crystal	symmetry	case	expt.	functional	remark	result
WAs2	C2/m	(100) slab, 16.0-Å-thick slab	-	revPBE	doubtful: it includes the strain energy of another functional's geometry	surface energy 0.98 J/m^2
H5AsP2O10	P-1	-	-	rev-vdW-DF2	-	electron band mass 1.00 m_0
ordered Zr0.5Ti0.5Cu	Cm	Li replacing Cu (site 1 of 3), site fraction 1/12	-	r2SCAN	-	mean density of states in a window of roughly ±0.4 eV centred on E_F 0.967 states/eV per atom
MgPb	C2/m	(001) slab, 5.4-Å-thick slab	-	r2SCAN+rVV10	-	computed VBM–CBM gap 0.00 eV
CaAlBSnO6	R3	-	-	PBEsol	-	total (electronic + ionic) dielectric constant 13.7
Fe2PtNi	Pmmm	(110) slab, 8.6-Å-thick slab	-	PBE	-	mean density of states in a window of roughly ±0.2 eV centred on E_F 0.887 states/eV per atom; spin polarisation near the Fermi level -59.21 %; largest atomic spin magnetic moment 2.970 μ_B
Cu2InAlO4	C2/m	(010) slab, 4.6-Å-thick slab	-	PBEsol	-	computed VBM–CBM gap 0.42 eV
ReSTe	F-43m	(001) surface, 10.2 Å film	-	HSE03	-	computed VBM–CBM gap 0.00 eV
ordered Sn0.4Ge0.2Si0.4	Imm2	As replacing Si (site 3 of 4), 12.5% As substitution	-	r2SCAN	-	lattice parameter a 4.219 Å; b lattice parameter 4.233 Å; lattice constant c 29.61 Å; average distance from the dopant site to its 4 nearest neighbors 2.536 Å; relative change in volume per atom 1.247 %
MgScB4	Immm	-	-	PET-OMat-S (machine-learned potential)	-	volume per atom 9.8 Å³/atom
MgCdW2O8	P2	-	-	PBEsol	-	volume per atom 11.8 Å³/atom
L12 MnPt3	-	(111) slab, 11.2-Å-thick slab	-	PBEsol	-	spin polarisation near the Fermi level 9.53 %; largest atomic spin magnetic moment 3.910 μ_B
In3Al2GaP3As3	Cm	(010) slab, 12.3-Å-thick slab	-	PBEsol	-	E_vac − E_VBM 5.22 eV
ScGaO3	C2/m	-	-	MACE-MPA-0+D3(BJ) (machine-learned potential)	-	minimum optical phonon frequency ω_min at the Γ point (imaginary modes negative) 94.19 cm-1
IrO2	P4_2/mnm	(100) slab, 17.9-Å-thick slab	-	MACE-MPA-0 (machine-learned potential)	-	surface energy 1.76 J/m^2
TaSe2	P6_3/mmc	-	a = 3.436 Å (2H (C27)), density = 8.669 g/cm³ (2H)	PBE+D3(BJ)	-	lattice parameter a 3.422 Å; lattice constant c 12.66 Å; density 8.764 g/cm^3; average nearest-neighbor distance 2.595 Å; average layer spacing d_avg 6.330 Å
NaLi5ZnGa2	Cm	-	-	PBEsol	-	volume per atom 18.9 Å³/atom
TiSi2C3	I-4m2	neutral Ti vacancy, 54-atom cell, from the pure elements	-	MACE-MPA-0 (machine-learned potential)	-	formation energy E_f 4.95 eV
Ti4ZnSiC2	P-6m2	neutral Ti vacancy (site 2 of 2), 32-atom simulation cell, with respect to the elemental phases	-	PBE	-	formation energy E_f 4.48 eV
Zr3PtS4Te4	Pm	-	-	rVV10	-	mean density of states in a window of roughly ±0.4 eV centred on E_F 0.245 states/eV per atom
InGaAlAs3	Imm2	-	-	PET-MAD-S 1.6 (machine-learned potential)	without LO-TO splitting	highest optical phonon frequency at Γ 364 cm-1
Zr2GaBi	Amm2	(010) slab, 5.9-Å-thick slab	-	PBE	doubtful: it includes the strain energy of another functional's geometry	surface energy 1.43 J/m^2
MoSSe	P-6m2	P substituting for Se, 1 in 8	-	rVV10	doubtful	total spin magnetic moment of the cell 0.084 μ_B; largest atomic spin magnetic moment 0.014 μ_B
MnAl2Te4	I-42m	Pb replacing Al, site fraction 1/8	-	PBE	doubtful	total spin magnetic moment of the cell 0.090 μ_B; largest atomic spin magnetic moment 4.151 μ_B
Pd6GeSi2	P31m	neutral Pd vacancy (11-fold site), 27 atoms/cell	-	LAK	-	mean density of states in a window of roughly ±0.4 eV centred on E_F 0.221 states/eV per atom
WNi	P4/mmm	(110) surface, 5.6 Å film	-	PET-OMat-S (machine-learned potential)	-	surface energy 2.83 J/m^2
2H-WS2	P63/mmc	sheet, 2 layers	WS2 (R3m): ionisation energy = 5.74 eV (film, 1 layer)	HSE06@PBE	-	E_vac − E_VBM 5.57 eV
MoW3Se2Te6	-	two-dimensional crystal	-	LDA	-	ΔE_mix vs. isostructural 2D W2SeTe3 and 2D Mo2SeTe3 1.771 meV per atom
Hf2ZrSi3N8	P1	-	-	PBE	doubtful: it includes the strain energy of another functional's geometry	ΔE_f -1.13 eV/atom
ordered CrP0.5As0.5	Pmn2_1	(100) slab, 6.2-Å-thick slab	-	PBEsol	doubtful	average nearest-neighbor distance 2.267 Å; film thickness (nucleus to nucleus) 4.832 Å; closest atom–atom distance 2.179 Å
cubic perovskite CsZnF3	-	-	-	PBEsol	-	computed VBM–CBM gap 3.71 eV
TaW2Si6	C2/m	neutral W vacancy, 27-atom simulation cell, with respect to the elemental phases	-	r2SCAN+SOC	doubtful: it includes the strain energy of another functional's geometry	formation energy E_f 3.74 eV